First-principles data

At the DFT (r2SCAN) level, IrHoSr2O6 (#12) shows a volume of 13.7 Å³ per atom.

At the DFT (r2SCAN) level, Pt2NiMg (#65) shows a volume of 14.1 Å³ per atom.

At the r2SCAN+rVV10 level, InSb2Se (#11) shows a volume of 28.6 Å³ per atom.

According to r2SCAN+U+rVV10, VMgCsI6 (#5) has a volume of 44.2 Å³ per atom.

According to DFT (r2SCAN), Pd3CeRb2F12 (#166) has a volume of 17.6 Å³ per atom.

According to r2SCAN+rVV10, HgCs2F (#12) has a volume of 38.3 Å³ per atom.

According to DFT (r2SCAN), Sm-type Tb has a volume of 32.5 Å³ per atom. Measurements on Tb (P63/mmc) find a volume of 32.13 Å³/atom (diffraction).

According to r2SCAN+rVV10, Bi2Pd2Ba (#129) has a volume of 26.1 Å³ per atom.

At the DFT (r2SCAN) level, Rh2Ni3Se8 (#12) shows a volume of 18.5 Å³ per atom.

According to r2SCAN+U, K4TlNp3O12 (Im-3m) has a volume of 15.9 Å³ per atom.

At the DFT (r2SCAN) level, HfNiPdZn (I-4m2) shows a volume of 14.7 Å³ per atom.

According to DFT (r2SCAN), Mn4TaTi (#216) has a volume of 13.6 Å³ per atom.